Calculated properties

We ran PET-OMat-S+D3(BJ) (machine-learned potential) on Al₃PAs₂ (I4̄m2) and found that its volume per atom is 21.9 Å3/atom.
We ran AM05 on Lu₂Ti₂O₇ (C2/m) and found that its volume per atom is 14.2 Å3/atom.
We ran optB88-vdW on β-Sn (I4₁/amd) (+0.5% uniaxial strain along [100]) and found that its volume per atom is 30.3 Å3/atom. Experiment gives unstrained Sn (I41/amd) a volume of 27.05 Å³/atom (diffraction).
We ran r2SCAN+D4 on InGaAl₄N₃P₃ (Cm) (-1.5% uniaxial strain along [100]) and found that its volume per atom is 15.5 Å3/atom.
We ran Stillinger-Weber (force field) on HgZnSeS (Cc) and found that its volume per atom is 23.9 Å3/atom.
When Cu₂HgCl₂Br₂ (C2) is calculated with PET-OMAD-S+D3(BJ) (machine-learned potential), the volume per atom is 23.2 Å3/atom.
We ran DFT (r2SCAN) on Mo₃CuAl₂ (P2/m) and found that its volume per atom is 14.6 Å3/atom.
When SnGe₂Si₂ (Cm) is calculated with hybrid DFT (HSE06), the volume per atom is 23.8 Å3/atom.
When Cd₅Cu (P4/mmm) is calculated with hybrid DFT (HSE06) (remark: doubtful: it relaxed to a cell whose proportions differ from the given one's by over 8%), the volume per atom is 20.1 Å3/atom.
When CuHg2GaS4 (I-4) is calculated with DFT (r2SCAN), the volume per atom is 22.0 Å3/atom.
When MoIr₃ (P6₃/mmc) is calculated with BEEF-vdW, the volume per atom is 14.8 Å3/atom. Experiment gives it a volume of 14.29 Å³/atom (diffraction).
We ran DFT (PBEsol) on SnHfO₃ (R3m) (started as R3c) and found that its volume per atom is 14.2 Å3/atom.
When monoclinic AlNbO4 (C2/m) (-1.5% uniaxial strain along [010]) is calculated with SevenNet-l3i5 (machine-learned potential), the volume per atom is 12.2 Å3/atom.
We ran GAM on CuAl₂ (P2/m) and found that its volume per atom is 14.3 Å3/atom. Measurements on CuAl2 (I4/mcm) find a volume of 14.96 Å³/atom (diffraction).
When β-PbO (Pbcm) (+0.5% biaxial strain in the (100) plane) is calculated with r2SCAN+rVV10, the volume per atom is 19.4 Å3/atom. Measurements on unstrained PbO (Pbcm) find a volume of 19.22 Å³/atom (diffraction).
We ran DFT (r2SCAN) on KAgZn₃S₄ (Cm) and found that its volume per atom is 21.6 Å3/atom.
We ran hybrid DFT (HSE06) on CsKNaSb (P-3m1) (-1.5% uniaxial strain along [11-20]) and found that its volume per atom is 41.9 Å3/atom.
When Sr₆SeSTe₄ (C2/m) is calculated with vdW-DF-cx, the volume per atom is 33.6 Å3/atom.
When B2 YAl is calculated with vdW-DF-C09, the volume per atom is 22.7 Å3/atom.
When MgCdZn₄S₆ (Pmm2) is calculated with DFT (r2SCAN), the volume per atom is 21.0 Å3/atom.
When BeZn2S3 (Imm2) is calculated with DFT (r2SCAN), the volume per atom is 17.7 Å3/atom.
We ran DFT (r2SCAN) on NH₄At (Imm2) and found that its volume per atom is 17.2 Å3/atom.
When SrAlInSnO₆ (R3) (+1% biaxial strain in the (11-20) plane) is calculated with DFT (PBEsol), the volume per atom is 14.6 Å3/atom.
When MoP₂ (C2/m) (-3% biaxial strain in the (001) plane) is calculated with DFT (PBEsol), the volume per atom is 13.7 Å3/atom.